DFT results

## In2Ga2Se3Te in P3m1
HSE06 hybrid DFT results
calculated smallest direct gap: 0.786 eV

## trigonal CdZn5S6 in P3m1, +3% equibiaxial strain in (0001), other strain components zero
HSE06@PBE results
calculated smallest direct gap: 2.413 eV

## monoclinic MgZn5O6 in Cm, +1.6% equibiaxial strain in (001), other strain components zero
HSE06@PBE results
calculated smallest direct gap: 2.702 eV

## hexagonal ordered Hg0.5Zn0.5Se in P63mc
HSE06 hybrid DFT results
calculated smallest direct gap: 0.421 eV

## LiInF4 in R-3m
r²SCAN+D3(BJ) results
calculated smallest direct gap: 4.827 eV

## GeSSe, two-dimensional (2D) nanosheet
HSE06 hybrid DFT results
calculated smallest direct gap: 1.421 eV

## cubic Rb2AgInF6 in Fm-3m
HSE06@PBE results
calculated smallest direct gap: 3.602 eV

## monoclinic YNbO4 in P2/c, (010) plane strained biaxially by -1.5%
DFT (PBE) results
calculated smallest direct gap: 3.728 eV
measured: YNbO4 (C2/c): optical gap 4.4 eV (at an unstated temperature, from Tauc plots of transmittance, on a single crystal)

## orthorhombic HfSiO4 in Cmmm, shear strain of +4.5% between the [010] and [100] directions
GW (G0W0@PBE) results
calculated smallest direct gap: 3.883 eV

## monoclinic ordered Sn0.25Si0.75O2 in C2/m, ε_[010] = +2%, uniaxial
HSE06@PBE results
calculated smallest direct gap: 4.803 eV

## monoclinic MgSiO3 in C2/m, ε = +2.25% along [010], all other strain components zero
HSE06@PBE results
calculated smallest direct gap: 6.268 eV
measured: unstrained MgSiO3 (enstatite, Pbca): band gap 8.8 eV (300 K, normal-incidence specular reflectance)

## trigonal ordered CdSe0.75Te0.25 in P3m1, ε_[0001] = +1.5%, uniaxial
r2SCAN meta-GGA results
calculated smallest direct gap: 0.483 eV

## orthorhombic Sr2ZnS3 in Pnma
HSE06@PBE results
calculated smallest direct gap: 3.488 eV

## orthorhombic ordered Cd0.5Zn0.5Se0.5Te0.5 in Pmm2, (100) plane strained biaxially by -1.6%
DFT (PBEsol) results
calculated smallest direct gap: 0.537 eV

## rhombohedral ordered LiTa0.5Nb0.5O3 in R-3, (0001) plane strained biaxially by -4.5%
mBJ results
calculated smallest direct gap: 4.041 eV

## rock-salt KCl in Fm-3m
GW (G0W0@PBE) results
calculated smallest direct gap: 8.075 eV
measured: band gap 8.5 eV

## rhombohedral Al2AsBi in R3m
HSEsol results
calculated smallest direct gap: 0.261 eV

## hexagonal ordered YIn0.5Ga0.5O3 in P-6m2, under 6 GPa pressure
MS2 results
calculated smallest direct gap: 3.096 eV

## WSe3 in P4/ncc, -3% biaxial strain in the (001) plane
HSE06 hybrid DFT results
calculated smallest direct gap: 0.652 eV

## trigonal S in P3221, under 1.5 GPa pressure
DFT-LDA results
calculated smallest direct gap: 1.400 eV

## tetragonal B2PN in P-4m2, (001) plane strained biaxially by -0.8%
GW (G0W0@PBE) results
calculated smallest direct gap: 1.251 eV

## trigonal InGa2P3 in P3m1, (0001) plane strained biaxially by +0.5%
HSE06@PBE results
calculated smallest direct gap: 1.785 eV

## hexagonal Hf2N2S in P63/mmc, (0001) plane strained biaxially by -3%
RPBE results
calculated smallest direct gap: 2.344 eV

## W2MoO9 in Cmmm, +1.6% biaxial strain in the (100) plane
DFT (PBE) results
calculated smallest direct gap: 0.999 eV